LaLuO$_{3}$ (space group P3m1), uniaxial strain ∥ [0001]: +1% by DFT-PBEsol => theoretical band gap 4.04 eV [experimental value: LaLuO3 (Pnma): optical gap = 5.6 eV (at an unstated temperature, on a single crystal)]